First-principles data

Q: What does rSCAN give for cubic Be-Ti compound Be2Ti in Fd-3m (at 9 GPa)?
A: The net spin moment is 0.41 μB/atom.

Task: estimate the DFT (PBE) result for hexagonal SiO2 in P6_522 ([0001] axis strained uniaxially by +1.5%).
Answer: energy difference ΔE with respect to the unstrained lattice 1.131 meV per atom and σ (uniaxial, tension positive) 1.336 GPa

Q: What does DFT (PBE) give for Sr3CuFe2O6 in P4/mmm (+0.75% uniaxial strain along [100])?
A: The net spin moment is 0.55 μB/atom.

Q: What does DFT (PBE) give for monoclinic FeZr2Se2S2 in Cm (+1% biaxial strain parallel to (001), zero out-of-plane strain)?
A: The net spin moment is 0.29 μB/atom.

Q: What does DFT (PBEsol) give for L11 NiCu in R-3m?
A: The formation enthalpy is 0.01 eV/atom.

Measurements on CdTe (F-43m) find a shear modulus of 13.9 GPa (polycrystal), a Young's modulus of 35.9 GPa (ceramic, 298 K, hot pressed), a C11 of 53.5 GPa (cubic), a C12 of 36.8 GPa (cubic, single crystal) and a C44 of 19.6 GPa (zincblende, 77 K).
Task: estimate the DFT (PBE) result for zinc-blende CdTe in F-43m.
Answer: Voigt–Reuss–Hill shear modulus 13.36 GPa, Young's modulus (Voigt–Reuss–Hill average) 35.59 GPa, elastic modulus C11 46.15 GPa, elastic modulus C12 29.89 GPa and elastic modulus C44 18.63 GPa

Q: What does hybrid DFT (HSE06) give for rhombohedral lead tin telluride PbSnTe2 in R-3m?
A: The calculated direct band gap is 0.613 eV.

Measurements on Fe (phase not stated) find a band gap of 0 eV (a metal, no gap).
Q: What does DFT (PBEsol) give for Fe in I4/mmm?
A: The calculated band gap is 0.00 eV.

Task: estimate the LAK result for hexagonal Zr-Ru-Bi compound ZrRuBi in P-62m (at 2 GPa).
Answer: DOS within ~0.2 eV of EF 0.590 states/eV per atom

Q: What does DFT (PBE) give for orthorhombic holmium chromium carbide Ho2Cr3C6 in Cmmm?
A: The formation enthalpy is 0.23 eV/atom.

Q: What does DFT (PBEsol) give for cubic AlLaO3 in Pm-3m ([110] axis strained uniaxially by -2%)?
A: The energy difference ΔE with respect to the unstrained lattice is 5.138 meV per atom and the σ (uniaxial, tension positive) is -7.531 GPa.

Measurements on BN (P63mc) find a Debye temperature of 1400 K (wurtzite, 300 K).
Task: estimate the DFT (r2SCAN) result for w-BN in P6_3mc.
Answer: θD from elastic constants 1940 K

Q: What does DFT (PBEsol) give for cubic lithium lutetium scandium sulfide LiLu4ScS8 in F-43m (at the lattice parameters of LiLu4AlS8)?
A: The hole effective mass (harmonic mean over directions) is 0.638 m0.

When unstrained Sb (R-3m) is measured, the volume is 30.20 Å³/atom (diffraction).
Q: What does DFT (PBE) give for rhombohedral Sb in R-3m (+2% biaxial strain in the (0001) plane)?
A: The mean atomic volume is 32.4 Å³ per atom.

Q: What does LAK give for a sheet of lead sulfide PbS?
A: The conduction band minimum below the vacuum level is 2.45 eV.

Task: estimate the GFN1-xTB (tight binding) result for cubic SiC7 in P-43m ((001)-plane biaxial strain: +1.6%).
Answer: energy difference ΔE with respect to the unstrained lattice 8.038 meV per atom and average in-plane stress (tensile positive) 11.37 GPa

Task: estimate the PET-OMAD-S (machine-learned potential) result for rhombohedral titanium molybdenum nitride TiMoN2 in R-3m.
Answer: Voigt–Reuss–Hill shear modulus 117.7 GPa, Young's modulus (Voigt–Reuss–Hill average) 311.8 GPa, elastic modulus C11 440.7 GPa, elastic modulus C12 200.9 GPa, elastic modulus C13 249.8 GPa and elastic modulus C33 381.3 GPa

Q: What does DFT (LDA) give for I-AuBr ((110)-plane biaxial strain: -1%) (remark: doubtful: it relaxed to a cell whose proportions differ from the given one's by over 8%)?
A: The calculated band gap is 1.03 eV.

Task: estimate the DFT (PBE) result for CdZn3O4 in Cm (at 8 GPa).
Answer: average electron effective mass 0.09 m0

Q: What does DFT (PBEsol) give for trigonal PbSiGe2 in P3m1?
A: The mass density is 6.082 g/cm3, the mean nearest-neighbour (NN) spacing is 2.505 angstrom, the a-axis length is 4.160 angstrom, the lattice parameter c is 13.87 angstrom and the average nearest-neighbor distance at the 4-coordinate Pb site is 2.646 angstrom.

As measured, unstrained MgO (rocksalt, Fm-3m) has a band gap of 7.77 eV (300 K).
Q: What does HSE06@PBE give for rock-salt MgO ((001)-plane biaxial strain: +2%)?
A: The calculated band gap is 6.19 eV.

Task: estimate the DFT (r2SCAN) result for Ba2In2O5 in Pmm2 (remark: doubtful: it includes the strain energy of another functional's geometry).
Answer: E − E(Ima2) 58.50 meV per atom

Task: estimate the DFT (PBE) result for hexagonal Ti-Al compound TiAl in P-6m2.
Answer: lowest zone-center optical phonon frequency (negative if imaginary) 180.0 1/cm

Experimentally, Ag (P63/mmc) has a = 2.93, c = 4.79 Å (diffraction). Experimentally, Ag (Fm-3m) has a density of 10.5 g/cm³ (bulk).
Task: estimate the DFT (r2SCAN) result for hcp Ag.
Answer: a-axis length 2.911 angstrom and mass density 10.31 g/cm3

Q: What does PW91 give for rhombohedral ordered Hg0.2Zn0.8S in R3m?
A: The hole effective mass (harmonic mean over directions) is 0.481 m0.

Q: What does DFT (r2SCAN) give for rock-salt SnSe?
A: The elastic modulus C11 is 137.6 GPa and the elastic modulus C12 is 12.11 GPa.

Task: estimate the AM05 result for monoclinic Ni6Pd2Ge7Si in Pm.
Answer: DOS within ~0.4 eV of EF 0.314 states/eV per atom

Experimentally, CdSO4 (Pmn21) has a volume of 12.12 Å³/atom (diffraction).
Task: estimate the PET-OMAD-S (machine-learned potential) result for alpha-CdSO4.
Answer: mean atomic volume 12.3 Å³ per atom

Q: What does MACE-MPA-0 (machine-learned potential) give for NaLaHf2O6 in I-42m?
A: The mean atomic volume is 13.5 Å³ per atom.

Q: What does DFT (r2SCAN) give for orthorhombic hafnium zirconium titanium nitride HfZrTiN3 in Imm2?
A: The maximum distance from Zr to its first-shell neighbors is 2.299 angstrom.

Q: What does PET-MAD-S 1.6 (machine-learned potential) give for rhombohedral ordered Si0.5Ge0.5 in R-3m (at the lattice parameters of SiSn)?
A: The Voigt–Reuss–Hill shear modulus is 36.53 GPa, the Young's modulus (Voigt–Reuss–Hill average) is 71.90 GPa, the elastic modulus C11 is 72.25 GPa, the elastic modulus C12 is -0.27 GPa, the elastic modulus C13 is -3.07 GPa and the elastic modulus C33 is 77.37 GPa.

Task: estimate the DFT (r2SCAN) result for cubic potassium lithium scandium chloride K2LiScCl6 in Fm-3m.
Answer: mean atomic volume 24.9 Å³ per atom